How well do first-principles methods describe Yb2CN2O2 (P-3m1)?

### Lattice constant a
| source | value | notes |
|---|---|---|
| DFT (PBEsol) | 3.599 Å | calculated |
| DFT (r2SCAN) | 3.644 Å | calculated |
| experiment | 3.641 Å | powder X-ray diffraction |

### Lattice constant c
| source | value | notes |
|---|---|---|
| DFT (r2SCAN) | 8.155 Å | calculated |
| DFT (PBEsol) | 8.032 Å | calculated |
| experiment | 8.115 Å | powder X-ray diffraction |